Calculated properties

Within hybrid DFT (HSE06), In5Ga2As7 (R3m) (fixed In5Ga2P7 cell) is found to have a theoretical smallest direct gap of 0.956 eV.

Within B3LYP, Si3Ge2Sn (I-4m2) is found to have a theoretical smallest direct gap of 1.353 eV.

orthorhombic silicon diselenide (at 2 GPa) was studied in SG4, where its theoretical smallest direct gap equals 1.746 eV.

NaAgCdGeSe4 (I-4) (+1% [100] uniaxial strain) was studied in GLLB-SC, where its theoretical smallest direct gap equals 1.929 eV.

Within TPSSh, InAl2P2As (Cm) (on the lattice of InAl2P2Sb) is found to have a theoretical smallest direct gap of 2.033 eV.

TlPbGaCl6 (P3) was studied in r2SCANh, where its theoretical smallest direct gap equals 4.516 eV.

Within hybrid DFT (HSE06), HfPb2SiO8 (I-4m2) (fixed HfSn2SiO8 cell) is found to have a theoretical smallest direct gap of 3.341 eV.

ferroelectric lithium tantalate (at 5 GPa) was studied in hybrid DFT (HSE06), where its theoretical smallest direct gap equals 5.579 eV. Experiment gives LiTaO3 (R3c) at ambient pressure a smallest direct gap of 4.9 eV (298 K).

Within DFT (r2SCAN), ordered Mg0.2Cd0.8Se (I-4) is found to have a theoretical smallest direct gap of 1.469 eV.

Within HSEsol, BeZn2Te3 (P3m1) (at 1 GPa) is found to have a theoretical smallest direct gap of 2.824 eV.

AlAsS4 (I-4) was studied in DFT (LDA) (remark: doubtful: it relaxed to a cell whose proportions differ from the given one's by over 8%), where its theoretical smallest direct gap equals 1.547 eV.

RbBaCO3F (P-6m2) was studied in HISS+SOC, where its theoretical smallest direct gap equals 6.620 eV.

Within HSE06+D3, Br2ICl (C2/m) (under biaxial strain of +1.5% in the (001) plane) is found to have a theoretical smallest direct gap of 2.295 eV, an E_strained − E_unstrained of 0.601 meV atom⁻¹ and a mean in-plane stress σ∥ (positive = tensile) of 0.191 GPa.

Within HSEsol, strontium sulfate (I41/amd) is found to have a theoretical smallest direct gap of 7.543 eV.

Within B3LYP, kesterite-type CZTSe (+1% biaxial strain in (100), no Poisson relaxation) is found to have a theoretical smallest direct gap of 1.001 eV. When unstrained Cu2ZnSnSe4 (I-4) is measured, the band gap is 1.04 eV.

strontium orthoplumbate (Pbam) was studied in TASK, where its theoretical smallest direct gap equals 2.672 eV. In the lab, it shows an optical gap of 1.75 eV (roughly, at room temperature, by diffuse reflectance, on a powder).